Calculated properties

| Formula | Space group | System | Functional | Remark | Highest zone-center phonon frequency [cm-1] | experiment |
|---|---|---|---|---|---|---|
| hexagonal-diamond Ge | P63/mmc | - | optB88-vdW | without LO-TO splitting | 271 | highest zone-centre phonon = 299 cm⁻¹ (4-layer polytype, powder, Raman) |
| ZnAt2 | P42/nmc | - | optB86b-vdW | without LO-TO splitting | 193 | - |
| InTaO4 | C2/m | uniaxially strained by +1.5% along [010] | DFT-PBEsol | without LO-TO splitting | 897 | unstrained InTaO4 (P2/c): highest zone-centre phonon = 829 cm⁻¹ (powder, Raman scattering) |
| MgGa2S4 | Cmcm | - | DFT-PBEsol | without LO-TO splitting | 355 | - |
| CaZrO3 | R-3c | - | MACE-MPA-0 (machine-learned potential) | without LO-TO splitting | 741 | - |
| RbLiTeF6 | P312 | - | DFT-r2SCAN | without LO-TO splitting | 514 | - |
| YAl | Pm-3m | - | DFT-r2SCAN | without LO-TO splitting | 236 | - |
| Ca4Pt2FeNiN2 | I4/mmm | -0.8% biaxial strain in the (001) plane | MACE-MPA-0 (machine-learned potential) | without LO-TO splitting | 753 | - |
| Bi2O2Se | I4/mmm | +1.5% biaxial strain in the (110) plane | DFT-r2SCAN | without LO-TO splitting | 443 | - |
| W2AlC | P63/mmc | -2.25% (10-10) biaxial strain | DFT-r2SCAN | without LO-TO splitting | 715 | - |
| SrC2 | C2/m | - | DFT-PBEsol | without LO-TO splitting | 1878 | SrC2 (I4/mmm): highest zone-centre phonon = 1852 cm⁻¹ (Raman) |
| SrCu2Te2 | I4/mmm | - | DFT-r2SCAN | without LO-TO splitting | 142 | - |